{"compound": "ZrSiC2", "space_group": "P63mc, no. 186", "method": "DFT (PBEsol)", "remark": "doubtful", "orientationally averaged electronic relative permittivity ε_r,∞": 14.55, "directionally averaged long-wavelength refractive index": 3.815}
{"compound": "BaO", "space_group": "Fm-3m, no. 225", "system": "using the SrO cell parameters", "method": "DFT (PBEsol)", "remark": "doubtful", "orientationally averaged electronic relative permittivity ε_r,∞": 4.614, "directionally averaged long-wavelength refractive index": 2.148, "expt.": "unstrained BaO (halite type, Fm-3m): refractive index = 1.958 (at 589 nm); unstrained BaO (rocksalt, Fm-3m): electronic permittivity = 3.83"}
{"compound": "SnWO5", "space_group": "Pm", "method": "DFT (PBEsol)", "remark": "doubtful", "orientationally averaged electronic relative permittivity ε_r,∞": 5.838}
{"compound": "GaInHgTe4", "space_group": "I-4, no. 82", "method": "r2SCAN meta-GGA", "remark": "doubtful", "orientationally averaged electronic relative permittivity ε_r,∞": 9.434, "directionally averaged long-wavelength refractive index": 3.071}
{"compound": "Bi2Te2ClI", "space_group": "P3m1", "method": "PBE+D3(BJ)", "remark": "doubtful", "orientationally averaged electronic relative permittivity ε_r,∞": 10.90, "directionally averaged long-wavelength refractive index": 3.301}
{"compound": "zinc-blende ZnO", "method": "DFT (PBEsol)", "remark": "doubtful", "orientationally averaged electronic relative permittivity ε_r,∞": 6.654, "directionally averaged long-wavelength refractive index": 2.580, "expt.": "ZnO (P63mc): refractive index = 2.1 (at 550 nm, transparent contact layer material); ZnO (wurtzite, P63mc): electronic permittivity = 3.74"}
{"compound": "gamma-CuI", "space_group": "F-43m", "method": "DFT (PBEsol)", "remark": "doubtful", "orientationally averaged electronic relative permittivity ε_r,∞": 6.646, "expt.": "electronic permittivity = 5.5 (optical dielectric constant)"}
{"compound": "NaCl-type CsI", "system": "(111) in-plane biaxial strain of +3%, no out-of-plane cell relaxation", "method": "PBE+D3(BJ)", "orientationally averaged electronic relative permittivity ε_r,∞": 2.743, "directionally averaged long-wavelength refractive index": 1.656, "Δn (n_e − n_o)": -0.006, "expt.": "unstrained CsI (Pm-3m): electronic permittivity = 3 (table mostly at 300 K), refractive index = 1.84 (298 K, Na-activated)"}
{"compound": "BiTeCl", "space_group": "P63mc, no. 186", "system": "(0001)-plane biaxial strain: +1.5%", "method": "PBE+D3(BJ)", "remark": "doubtful", "orientationally averaged electronic relative permittivity ε_r,∞": 9.562, "directionally averaged long-wavelength refractive index": 3.092}
{"compound": "TiO2", "space_group": "Pnma, no. 62", "method": "DFT (PBEsol)", "orientationally averaged electronic relative permittivity ε_r,∞": 4.350, "directionally averaged long-wavelength refractive index": 2.086, "lowest optical phonon frequency at Γ (imaginary shown as negative) [cm⁻¹]": 20.77, "expt.": "TiO2 (P42/mnm): electronic permittivity = 6.34 (average over crystal directions); TiO2 (anatase, I41/amd): refractive index = 2.6 (at 589 nm, single value)"}
{"compound": "ZnTe", "space_group": "F-43m", "method": "DFT (PBEsol)", "remark": "doubtful", "orientationally averaged electronic relative permittivity ε_r,∞": 9.066, "directionally averaged long-wavelength refractive index": 3.011, "expt.": "electronic permittivity = 7.28, refractive index = 3.1 (300 K, near band gap, long-wavelength side)"}
{"compound": "Ga6AlN7", "space_group": "C2/m", "method": "DFT (PBE)", "remark": "doubtful", "orientationally averaged electronic relative permittivity ε_r,∞": 7.964, "directionally averaged long-wavelength refractive index": 2.822}
{"compound": "tetragonal BiOBr", "system": "(001)-plane biaxial strain: +2.4%", "method": "DFT-LDA", "orientationally averaged electronic relative permittivity ε_r,∞": 7.354, "directionally averaged long-wavelength refractive index": 2.712, "Δn (n_e − n_o)": -0.361, "expt.": "BiOBr (layered BiOBr, P4/nmm): refractive index = 2.2 (nanostructure, at 1550 nm, in the basal plane, spectral ellipsometry)"}
{"compound": "ordered Ga0.25Al0.75N", "space_group": "P-43m, no. 215", "method": "DFT (PBE)", "orientationally averaged electronic relative permittivity ε_r,∞": 4.858, "directionally averaged long-wavelength refractive index": 2.204, "Δn (n_e − n_o)": 0.000}
{"compound": "hawleyite (CdS)", "system": "(111)-plane biaxial strain: -3%", "method": "DFT (PBE)", "remark": "doubtful", "orientationally averaged electronic relative permittivity ε_r,∞": 6.363, "directionally averaged long-wavelength refractive index": 2.523, "expt.": "unstrained CdS (hawleyite, F-43m): refractive index = 2.5 (at 589 nm); unstrained CdS (zincblende, F-43m): electronic permittivity = 5.27"}
{"compound": "AlN", "space_group": "P63/mmc, no. 194", "system": "initialized in the NiAs-type phase", "method": "PBE+D3(BJ)", "orientationally averaged electronic relative permittivity ε_r,∞": 5.253, "directionally averaged long-wavelength refractive index": 2.292, "Δn (n_e − n_o)": 0.041, "expt.": "AlN (P63mc): electronic permittivity = 4.6; AlN (phase not stated): refractive index = 2.2 (visible light)"}
{"compound": "CuAu-I Ga0.5Al0.5As", "system": "(001)-plane biaxial strain: +1%", "method": "DFT (PBE)", "remark": "doubtful", "orientationally averaged electronic relative permittivity ε_r,∞": 12.43, "directionally averaged long-wavelength refractive index": 3.526}
{"compound": "ordered WS1.5Se0.5", "space_group": "P3m1, no. 156", "system": "(0001) in-plane biaxial strain of +2.4%, no out-of-plane cell relaxation", "method": "PBE+D3(BJ)", "remark": "doubtful", "orientationally averaged electronic relative permittivity ε_r,∞": 12.18, "directionally averaged long-wavelength refractive index": 3.490}
{"compound": "SnGeO4", "space_group": "Cmmm", "system": "+0.75% uniaxial strain along [010]", "method": "DFT (PBE)", "remark": "doubtful", "orientationally averaged electronic relative permittivity ε_r,∞": 4.902}
{"compound": "argutite (GeO2)", "system": "ε = +1.5% along [001], all other strain components zero", "method": "DFT (PBEsol)", "remark": "doubtful", "orientationally averaged electronic relative permittivity ε_r,∞": 4.541, "directionally averaged long-wavelength refractive index": 2.131, "expt.": "unstrained GeO2 (P42/mnm): electronic permittivity = 4.1 (in the basal plane); unstrained GeO2 (crystalline, 6-coordinated Ge, P42/mnm): refractive index = 2.016 (at 589 nm, mean over crystal directions if anisotropic)"}
{"compound": "Sn2S3Se", "space_group": "P3m1", "method": "r2SCAN+D3(BJ)", "orientationally averaged electronic relative permittivity ε_r,∞": 7.991}
{"compound": "ordered In0.5Ga0.5S", "space_group": "P-3m1, no. 164", "system": "(0001)-plane biaxial strain: +1.5%", "method": "PBE+D3(BJ)", "remark": "doubtful", "orientationally averaged electronic relative permittivity ε_r,∞": 6.956, "directionally averaged long-wavelength refractive index": 2.637}
{"compound": "α-Si3N4", "space_group": "P31c, no. 159", "method": "r2SCAN meta-GGA", "orientationally averaged electronic relative permittivity ε_r,∞": 4.048, "expt.": "Si3N4 (phase not stated): electronic permittivity = 4"}
{"compound": "GaBe2N2Cl", "space_group": "P-6m2, no. 187", "method": "DFT (PBE)", "remark": "doubtful", "orientationally averaged electronic relative permittivity ε_r,∞": 6.031, "directionally averaged long-wavelength refractive index": 2.456}